Simulation summary

Sc₆In₂N₅ (space group P6₃/mmc, No. 194) by r2SCAN+rVV10 → energy of formation -1.81 eV per atom
ZnSn₅(PO₄)₆ (space group R3, No. 146) by r²SCAN → density 4.25 g/cm³, energy above competing phases 18 meV/atom, cohesive energy 5.08 eV/atom
Na₅(CN₂)₂ (space group C2/m, No. 12) by r2SCAN+rVV10 → net moment 0.00 μB per atom
KLaV₂O₇ (space group Cmcm, No. 63), spin-unpolarized by r²SCAN → density 2.82 g/cm³, cohesive energy 5.98 eV/atom
CsTbS₂ (space group P6₃/mmc, No. 194), (101̄0) surface by r2SCAN+rVV10 → surface energy 0.60 J/m²
La2Gd4O9 (space group C2/m) by HSE (remark: the magnetic order is undecided) → net moment 0.00 μB per atom
Ba₂MoO₅ (space group Pna2₁, No. 33) by r2SCAN, at 0 K, by one route → spontaneous polarisation 25.8 μC/cm²
pyrite-type MgO₂, start: r²SCAN by GW (G₀W₀@r2SCAN) → calculated band gap 8.15 eV [measured: MgO2 (Pa-3): optical gap 4.41 eV (nanostructure, UV-Vis absorption)]
pyrite-type PtBi₂ by r2SCAN+rVV10 → volume 25.4 Å³ per atom [measured: volume 25.09 Å³/atom (diffraction)]
Er3Zn6Si2 (space group R-3m) by a learned potential, on slabs that it relaxed and DFT didn't → mean surface energy of the equilibrium shape, from slabs that a learned potential relaxed and DFT didn't 1.41 J/m², share of the equilibrium shape on its main form of face, from slabs that a learned potential relaxed and DFT didn't 24 %, flatness of the equilibrium shape, from slabs that a learned potential relaxed and DFT didn't 1.07, elongation of the equilibrium shape, from slabs that a learned potential relaxed and DFT didn't 1, sphericity of the equilibrium shape, from slabs that a learned potential relaxed and DFT didn't 0.97
MnNi2Pt3 (space group Cmmm) by r²SCAN → calculated band gap 0.00 eV
Ba2ZnGa2N4 (space group P21/c) by r²SCAN → volume 16.3 Å³ per atom